{"compound": "CuAu-ordered CuInS2", "system": "+1.6% biaxial strain in the (001) plane", "lab value": "unstrained CuInS2 (I-42d): volume 21.22 Å³/atom (diffraction)", "method": "r2SCAN meta-GGA", "volume [Å³/atom]": 21.4}
{"compound": "NbWMn4", "space_group": "P-3m1", "system": "+2% biaxial strain in the (0001) plane", "method": "r²SCAN+SOC", "energy relative to the unstrained cell [meV/atom]": 14.08, "mean in-plane stress, positive in tension [GPa]": 9.018}
{"compound": "Be4OsGe", "space_group": "F-43m", "system": "on the lattice of Be4FeGe", "method": "r2SCAN meta-GGA", "calculated band gap [eV]": 0.00}
{"compound": "HfSi3Se8", "space_group": "C2/m", "method": "r2SCAN meta-GGA", "density [g/cm³]": 5.650, "mean distance to the nearest neighbour [Å]": 2.448, "lattice constant a [Å]": 12.45, "lattice constant b [Å]": 7.305, "lattice constant c [Å]": 5.782, "β of the conventional cell [°]": 90.85}
{"compound": "Sc2Mn2CSi2", "space_group": "C2/m", "system": "spins ferromagnetic", "method": "rMS-RPBEl", "magnetic moment [μB/atom]": 0.34}
{"compound": "NpNi2Ge2", "space_group": "I4/mmm", "method": "r2SCAN meta-GGA", "remark": "not the ground state", "density of states within about 0.2 eV of the Fermi level [states/eV per atom]": 1.006, "spin polarisation near the Fermi level [%]": -3.60, "largest spin moment on one atom [μB]": 3.752}
{"compound": "Pb2HfSnO6", "space_group": "P4/mmm", "method": "G0W0+BSE", "reflectance at 589 nm [%]": 20.23, "refractive index at 589 nm": 2.635}
{"compound": "Co4PtCu", "space_group": "P-6", "method": "r²SCAN+SOC", "magnetic moment [μB/atom]": 1.30}
{"compound": "Nb5Sb", "space_group": "Cmmm", "method": "DFT (PBEsol)", "density of states within about 0.2 eV of the Fermi level [states/eV per atom]": 0.853}
{"compound": "paraelectric LiTaO3", "system": "+4.5% shear strain between [0001] and [1-100]", "lab value": "unstrained LiTaO3 (R3c): band gap 4.7 eV", "method": "evGW0@r²SCAN", "calculated band gap [eV]": 4.86}
{"compound": "LaAsO4", "space_group": "I41/amd", "system": "-2% biaxial strain in the (001) plane", "method": "DFT (PBEsol)", "volume [Å³/atom]": 14.6}
{"compound": "Nb3V", "space_group": "Cmcm", "system": "-2% uniaxial strain along [001]", "method": "BEEF-vdW", "volume [Å³/atom]": 17.0}
{"compound": "Ta6Nb6PdPt3", "space_group": "R3", "method": "r2SCAN meta-GGA", "density of states within about 0.4 eV of the Fermi level [states/eV per atom]": 0.973}
{"compound": "In2AlP2Sb", "space_group": "P-3m1", "method": "PET-OMat-S (machine-learned potential)", "bulk modulus [GPa]": 67}
{"compound": "Mn6Si3Ge", "space_group": "R3m", "system": "at 12 GPa", "method": "MACE-MPA-0 (machine-learned potential)", "volume [Å³/atom]": 11.9}
{"compound": "YLiO2", "space_group": "P6_3/mmc", "method": "DFT-LDA", "remark": "doubtful: it includes the strain energy of another functional's geometry", "formation energy [eV/atom]": -3.13}